AM05 run on triclinic MgGeO3 (magnesium metagermanate) (space group P1), V_Mg× defect (6-fold site), 30 atoms/cell (remark: doubtful) finished: theoretical largest E_g near the Fermi energy = 0.824 eV [measured: undoped MgGeO3 (Pbca): optical gap 5.68 eV (polycrystal, 295 K, diffuse reflectance)]
HSE06@PBE run on monoclinic HfZrO4 (HZO) (space group Pc), (010) slab, slab thickness = 10.1 Å finished: electron affinity χ = 2.95 eV
r2SCAN run on PtCuAl4 (space group R-3m), (11-20) surface, 8.2 Å film finished: theoretical band gap = 0.00 eV
MACE-MPA-0 (machine-learned potential) run on hexagonal AcN (actinium nitride) (space group P63mc), Ba_Ac defect, 1/18 substitution finished: energy of substitution = 1.46 eV
r2SCAN run on rock-salt lead selenide (space group Fm-3m) finished: mean atomic volume = 29.4 A^3/atom [measured: volume 28.71 Å³/atom (diffraction)]
r²SCAN+rVV10 run on monoclinic PtNiSi2 (space group Pm), V_Si× defect (next to 2 Ni, 4 Pt and 4 Si), 24-atom supercell, referenced to the pure elements (remark: doubtful: it includes the strain energy of another functional's geometry) finished: ΔE_f = 0.82 eV
MACE-MPA-0 (machine-learned potential) run on CoNi2Cu3 (space group Pmmm), (110) surface, 4.1 Å film finished: E_surf = 1.64 J/m2
LDA run on monoclinic Al4SiO8 (001) surface (space group C2/m), slab thickness = 22.1 Å (remark: doubtful: it includes the strain energy of another functional's geometry) finished: E_surf = 2.43 J/m2
r2SCAN run on orthorhombic PtCu4 (001) surface (space group Immm), slab thickness = 19.5 Å finished: mean density of states in a window of roughly ±0.2 eV centred on E_F = 0.362 states/eV per atom
PBE run on monoclinic Ge4SeS3 (space group Cm), Ga_Ge defect (site 1 of 3), 1/16 substitution finished: theoretical largest E_g near the Fermi energy = 0.495 eV, theoretical occupied-unoccupied gap = 0.000 eV
rSCAN run on Ni (space group Fm-3m), (001) surface, 10.4 Å film (remark: doubtful: it includes the strain energy of another functional's geometry) finished: E_surf = 2.56 J/m2 [measured: Ni (Fm-3m): mean surface energy 1.81 J/m² (at the melting point)]
PBEsol run on orthorhombic TaTiHf4Nb2Si8 (space group Cmmm) (remark: doubtful: the cell and its end members may not have kept one structure) finished: mixing enthalpy with respect to Pmmm TiHf2NbSi4 and Pmmm TaHf2NbSi4 = -1.134 meV/atom
PBEsol run on monoclinic Zn5S2Te3 (space group Cm) finished: a-axis lattice constant = 7.098 angstrom, unit cell dimension b = 4.098 angstrom, lattice constant c = 16.89 angstrom
PBEsol run on rhombohedral ZrNbCN (11-20) surface (space group R3m), slab thickness = 6.4 Å finished: mean density of states in a window of roughly ±0.2 eV centred on E_F = 0.408 states/eV per atom
PET-OMat-S (machine-learned potential) run on Fe14CoPd (space group Pm-3m) finished: mean atomic volume = 11.9 A^3/atom
PBEsol run on tetragonal HfTaB2 (space group P4/mmm), Cl_B defect (next to 4 Hf and 2 Ta), 1/16 substitution finished: mean density of states in a window of roughly ±0.4 eV centred on E_F = 0.278 states/eV per atom
r²SCAN+rVV10 run on cubic YSn3 (111) surface (space group Pm-3m), slab thickness = 13.3 Å (remark: doubtful: it includes the strain energy of another functional's geometry) finished: E_surf = 0.57 J/m2
PBE run on rhombohedral GaAl3O6 (11-20) surface (space group R-3), slab thickness = 7.3 Å finished: theoretical band gap = 3.06 eV [measured: GaAl3O6 (alloy, R-3c): band gap 7.88 eV (film, XPS energy-loss onset)]
HSE06+D3(BJ) run on trigonal Ga3AlAs4 (space group P3m1) finished: theoretical band gap = 1.46 eV [measured: Ga0.75Al0.25As (alloy, F-43m): band gap 1.81 eV (film, 300 K, direct, reflectivity)]
PBE run on wurtzite SiGe, As_Ge defect, 1/24 substitution finished: a-axis lattice constant = 3.954 angstrom, lattice constant c = 6.480 angstrom, mean distance between the dopant and its 4 nearest neighbours = 2.464 angstrom, volumetric strain based on volume per atom = 0.151 %
r2SCAN run on monoclinic Sn2Si3C4Ge (space group Cm) finished: mean density of states in a window of roughly ±0.4 eV centred on E_F = 0.094 states/eV per atom
rev-vdW-DF2 run on monoclinic Ti2W3 (100) surface (space group C2/m), slab thickness = 6.4 Å finished: electron work function = 4.64 eV
PBE run on InAlNSb (space group P3m1), neutral In vacancy, 36-atom cell finished: mean density of states in a window of roughly ±0.4 eV centred on E_F = 0.196 states/eV per atom
MACE-MPA-0 (machine-learned potential) run on monoclinic MgTiO3 (magnesium titanate) (space group C2/m) finished: shear modulus (VRH average) = 55.64 GPa, VRH Young's modulus = 142.2 GPa, Poisson's ratio (Voigt–Reuss–Hill average) = 0.278, polycrystalline P-wave velocity = 7.365 km/s, speed of sound (shear waves, polycrystal) = 4.085 km/s, Debye temperature from elastic wave velocities = 592.2 K [measured: MgTiO3 (R-3): Debye temperature 687 K (from elastic constants, from the density and sound velocities measured by Liebermann); MgTiO3 (ilmenite structure, R-3): longitudinal speed of sound 8.38 km/s (polycrystal), transverse speed of sound 4.49 km/s (polycrystal)]